Calculated properties

* AlZnNi4Hf2 (P-3m1, No. 164): HSE06 hybrid DFT density of states within about 0.2 eV of the Fermi level 0.517 states/eV per atom
* KAuCl4 (P21/c): optB88-vdW formation energy -1.16 eV/atom [lab value: formation enthalpy = -609 kJ/mol (isoperibol solution calorimetry)]
* In3AlN2Sb2 (Amm2): DFT (PBEsol) formation energy 0.14 eV/atom
* ordered PbS0.25Te0.75 (R-3m, No. 166), (0001) biaxial strain, ε = +1.5%: r2SCAN meta-GGA energy relative to the unstrained cell 2.908 meV/atom, mean in-plane stress, positive in tension 0.953 GPa
* ZnNi9Sb2 (P4/mmm, No. 123): DFT (PBEsol) bulk modulus 196 GPa
* MgSr2BaTe4 (P2/m, No. 10): MACE-MPA-0 (machine-learned potential) lowest optical phonon at the zone centre (negative if imaginary) 34.54 cm⁻¹
* PbBa3S4 (P4/mmm, No. 123): BEEF-vdW hole mass (harmonic mean over directions) 0.375 m_e
* In5Cu3Co2 (P3m1, No. 156), P = 4 GPa: r2SCAN meta-GGA volume 16.9 Å³/atom